Calculated properties

AM05 predicts that P at the Sn position (P<sub>Sn</sub>) (next to 1 Ge and 3 Sn) in ordered Sn<sub>0.25</sub>Ge<sub>0.75</sub> (No. 156) (x_P = 11.1%) has a density of states N(E) averaged over approximately E<sub>F</sub> ± 0.4 eV of 0.161 states/eV per atom.

LAK gives SnSi<sub>5</sub>(010) surface (No. 44) (H-passivated thin film, t = 17.8 Å) a theoretical direct band gap of 1.034 eV.

PBE+D3(BJ) predicts that SnMoS4 (Cm) has a unit-cell parameter a of 11.38 Å, a b-axis lattice constant of 3.354 Å, a lattice parameter c of 6.242 Å, a volumetric mass density of 4.864 g cm⁻³, a mean nearest-neighbour (NN) spacing of 2.440 Å and a ∠(a, c) of the conventional cell of 100.6 °.

HSE06@PBE predicts that TaNbO<sub>5</sub>(010) surface (No. 11) (9.6 Å thick film) has a theoretical direct band gap of 4.159 eV.

As measured, TaN (P-6m2) has a volume of 10.78 Å³/atom (diffraction). PBE predicts that theta-TaN (No. 187) has an average volume per atom of 10.9 A^3/atom.

r2SCAN gives Ga<sub>2</sub>AlAsSb<sub>2</sub>(11-20) surface (No. 156) (8.5 Å thick film) a specific surface energy of 0.57 J/m2.

HSE06 gives a sheet of Pt4SeS7 (P3m1) (1 layer) (remark: doubtful) an ionization energy of 6.86 eV.

Measurements on SnSSe (alloy, P-3m1) find a band gap of 1.59 eV (nanostructure, diffuse reflectance). HSE06@PBE gives SnSSe (No. 10) a theoretical bandgap of 1.34 eV.

When Si (Fd-3m) is measured, the band gap is 1.17 eV (diamond cubic, 0 K, photoluminescence). r2SCAN predicts that Si has a theoretical bandgap of 0.78 eV.

PBE gives antifluorite Li<sub>2</sub>S(111) surface (No. 225) (6.6 Å thick film) a specific surface energy of 0.33 J/m2.

revTPSS predicts that ordered Hf<sub>0.5</sub>Zr<sub>0.5</sub>O<sub>2</sub>(001) surface (No. 14) (8.0 Å thick film) (remark: doubtful: it includes the strain energy of another functional's geometry) has a specific surface energy of 1.48 J/m2.

PBEsol gives neutral B on the As site (B<sub>As</sub>) (site 1 of 4) in Ga<sub>5</sub>BAs<sub>6</sub> (No. 25) (24-atom supercell) (remark: doubtful: the result may have an error that comes from the set-up or the analysis) an average outward displacement of the defect's nearest neighbors of -0.238 Å.

RPBE predicts that a (110) film of NbC (about 13 Å thick, with V for the outermost Nb) has a work function φ of 4.09 eV.

In the lab, TiC (Fm-3m) shows a mean surface energy of 1.19 J/m² (face). PBEsol predicts that zincblende TiC(110) surface (No. 216) (8.3 Å thick film) has a specific surface energy of 2.07 J/m2.

PBEsol predicts that Sc<sub>2</sub>Al<sub>2</sub>SiO<sub>8</sub> (No. 12) (remark: doubtful) has an electron effective mass m* of 1.63 mₑ.

optB88-vdW predicts that Cl at the Se position (Cl<sub>Se</sub>) (site 1 of 4) in HfSSe (No. 156) (x_Cl = 25%) (remark: doubtful) has a net magnetic moment of the simulation cell (spin only) of 0.171 μB and a highest spin moment of any atom of 0.118 μB.

PBEsol predicts that As at the C position (As<sub>C</sub>) in Ba<sub>2</sub>Ag<sub>2</sub>CS (No. 187) (substituted fraction x = 1/4) has a substitution energy of -4.15 eV.

PBEsol gives Lu<sub>2</sub>S<sub>3</sub>(0001) surface (No. 167) (12.0 Å thick film) an electron affinity χ of 4.98 eV.

PBEsol predicts that the neutral Sb vacancy (V<sub>Sb</sub>) in AuSb<sub>2</sub> (No. 205) (24-atom supercell) has a density of states N(E) averaged over approximately E<sub>F</sub> ± 0.4 eV of 0.476 states/eV per atom.

PBE0@PBE predicts that Ge2N2O (Cmc21) has a theoretical bandgap of 4.83 eV.

PBE+U+D3(BJ) gives Cu<sub>4</sub>OS(110) surface (No. 215) (9.6 Å thick film) an ionization energy of 5.40 eV.

PET-OMat-S (machine-learned potential) gives TaVSn<sub>2</sub>S<sub>6</sub>TeSe (No. 156) (remark: doubtful: it includes the strain energy of another functional's geometry) a formation energy from the elements of -0.54 eV per atom.

PET-MAD-S 1.6 (machine-learned potential) gives Li<sub>3</sub>AgPd<sub>2</sub>H<sub>4</sub> (No. 38) a bulk modulus of 54 GPa.

LDA gives Zr6CN5 (P-3m1) a density of states N(E) averaged over approximately E<sub>F</sub> ± 0.4 eV of 0.296 states/eV per atom.